Compound  Symmetry  Case  Functional  Volume [Å³/atom]  expt.
trigonal InN$_{3}$Y$_{2}$  P$\bar{3}$m1  at p = 10 GPa  GGA-PBEsol  13.0  -
orthorhombic CuInOTe  Pmm2  -  GGA-PBE  21.9  -
β-silicon nitride  P6$_{3}$/m  -  PBE+D3(BJ)  10.4  volume 10.42 Å³/atom (diffraction)
B2 LiMg  Pm$\bar{3}$m  -  GGA-PBE  20.2  -
trigonal CdHg$_{2}$Te$_{3}$  P3m1  -  PBE+D3(BJ)  34.8  -
galena (lead sulfide)  Fm$\bar{3}$m  under biaxial strain of +1% in the (001) plane  LDA  24.9  unstrained PbS (Fm-3m): volume 26.06 Å³/atom (250 K, diffraction)
NbSiP  P4/nmm  -  r²SCAN  15.2  -
monoclinic GeSi$_{3}$  P2/m  under biaxial strain of -1.6% in the (100) plane  r²SCAN  20.2  -